{"formula": "Ta2O5", "sg": "Cmmm", "case": "started as P2/m", "xc": "GGA-PBEsol", "calculated lowest direct bandgap [eV]": 2.731, "observed": "Ta2O5 (Amm2): band gap = 4.0 eV (powder, diffuse reflectance)"}
{"formula": "tetragonal zirconium silicon selenide", "sg": "P4/nmm, tetragonal", "xc": "PET-MAD-S 1.6+D3(BJ) (machine-learned potential)", "bulk modulus B [GPa]": 93, "observed": "bulk modulus = 80 GPa (tetragonal P4/nmm, 298 K, Birch-Murnaghan fit, B0' = 16, high-pressure synchrotron XRD)"}
{"formula": "chalcopyrite AgGaSe2", "sg": "I-42d", "case": "-1.2% biaxial strain in the (001) plane", "xc": "GGA-PBEsol", "ε⊥ (normal to the (001) plane) [%]": 1.743}
{"formula": "Sr2TiRuO6", "sg": "P4/mmm", "case": "+1.5% biaxial strain in the (001) plane", "xc": "PET-OMat-S (machine-learned potential)", "cell volume per atom [A^3/atom]": 13}